Calculated properties

Within DFT-r2SCAN, AlB2-type TaB2 is found to have a V/N of 9.1 Å3/atom. Experimentally, TaB2 (P6/mmm) has a volume of 8.93 Å³/atom (diffraction).
Within DFT-r2SCAN, rock-salt PbSe (crystal structure from r2SCAN with D4 dispersion) is found to have an electronic contribution to the dielectric constant of 17.4. When PbSe (Fm-3m) is measured, the electronic permittivity is 25.2 (298 K).
ZnMoO4 (P-1) was studied in PBE0, where its total (electronic + ionic) dielectric constant equals 9.1. In experiments on it, the static permittivity is 8.67 (ceramic, microwave frequency).
Within DFT-HSE06, BaSrTi2O6 (Fm-3m) is found to have a heat of formation of -3.24 eV atom⁻¹.
CoCO3 (R-3c) was studied in r2SCAN+D4, where its orientation-averaged shear modulus G equals 61.8 GPa, its E_iso equals 161 GPa, its polycrystalline Poisson's ratio ν equals 0.306, its C11 equals 270 GPa, its C12 equals 121 GPa and its C13 equals 87.7 GPa.
Cs2ZnSn3Se8 (P212121) was studied in r2SCAN+rVV10, where its V/N equals 32.4 Å3/atom. In the lab, it shows a volume of 32.44 Å³/atom (293 K, diffraction).
Within revPBE+D3, AuSe (C2/m) is found to have a heat of formation of -0.01 eV atom⁻¹. As measured, it has a formation enthalpy of -9.008 kJ/mol.
Within BEEF-vdW, CoGa3 (P42/mnm) is found to have a net spin moment of 0.00 μ_B/atom.
cubic SnTe was studied in r2SCAN+D3, where its V/N equals 31.7 Å3/atom. Measurements on it find a volume of 31.11 Å³/atom (diffraction).
MnSn2 (I4/mcm) was studied in AM05, where its spin moment of manganese equals 2.19 μB. In the lab, it shows an ordered moment of 2.36 μB (CuAl2 (C16) type, for Mn, 77 K, neutron diffraction).
half-Heusler ErPdBi was studied in DFT-PBEsol, where its orientation-averaged shear modulus G equals 43.3 GPa, its E_iso equals 112 GPa, its polycrystalline Poisson's ratio ν equals 0.298, its C11 equals 147 GPa, its C12 equals 65.4 GPa and its C13 equals 65.4 GPa. Measurements on it find a Young's modulus of 110 GPa (half-Heusler, polycrystal, spark plasma sintered, PEM).
MnSiO3 (P21/c) was studied in AM05, where its V/N equals 11.8 Å3/atom. Experiment gives it a volume of 11.39 Å³/atom (diffraction).
Within SCAN, CsCl-type TiRu is found to have a V/N of 14.3 Å3/atom. As measured, TiRu (Pm-3m) has a volume of 14.42 Å³/atom (diffraction).
Within revPBE, yttrium gallium garnet (Y3Ga5O12) is found to have an orientation-averaged shear modulus G of 77.0 GPa, an E_iso of 196 GPa, a polycrystalline Poisson's ratio ν of 0.273, a C11 of 236 GPa, a C12 of 97.7 GPa and a C13 of 97.7 GPa. Measurements on it find a shear modulus of 92 GPa (garnet, single crystal, average from measured elastic constants, Brillouin scattering), a Young's modulus of 235 GPa (garnet, single crystal, average from measured elastic constants, Brillouin scattering), a Poisson's ratio of 0.28 (garnet, single crystal, average from measured elastic constants, Brillouin scattering), a C11 of 290 GPa (garnet) and a C12 of 117.3 GPa (garnet, single crystal, 300 K).
GdPd (Cmcm) was studied in PBE0, where its V/N equals 23.2 Å3/atom. As measured, it has a volume of 22.41 Å³/atom (diffraction).
Within DFT-HSE06, ε-FeSi (P213) (geometry optimized with r2SCAN) is found to have a theoretical energy band gap of 0.00 eV. In the lab, it shows a band gap of 0.05 eV (B20 (ε)).
Ba2Cu3O4Cl2 (I4/mmm) was studied in LAK, where its heat of formation equals -1.90 eV atom⁻¹.
Co2MnSn (Fm-3m) was studied in HSE06+D3, where its lattice parameter a equals 6.051 angstrom. In experiments on it, a = 6.003 Å (Cu2MnAl type).
Within r2SCAN0, EuPd2Si2 (I4/mmm) is found to have a V/N of 17.9 Å3/atom.
beta-SrCN2 was studied in r2SCAN+D4, where its lattice parameter a equals 3.957 angstrom and its cell parameter along the c axis equals 15.090 angstrom. Experimentally, it has a = 3.973, c = 15.028 Å (293 K, diffraction).
Within r2SCAN0, YNiAl2 (Cmcm) is found to have a heat of formation of -0.69 eV atom⁻¹.
Rb5Li6B11O22 (C2) was studied in BEEF-vdW, where its lattice parameter a equals 11.871 angstrom, its lattice constant b equals 7.150 angstrom, its cell parameter along the c axis equals 14.123 angstrom and its unit-cell angle β equals 107.66 °.
Within DFT (LDA), Bi2O2Se (I4/mmm) is found to have a V/N of 17.8 Å3/atom. Measurements on it find a volume of 18.49 Å³/atom (diffraction).
D88 Zr5Si3 was studied in optB86b-vdW, where its longitudinal elastic wave velocity equals 6.47 km s⁻¹, its transverse sound velocity equals 3.79 km s⁻¹ and its θ_Debye equals 468 K. Experiment gives it a Debye temperature of 434 K (calorimetric, low-temperature specific heat).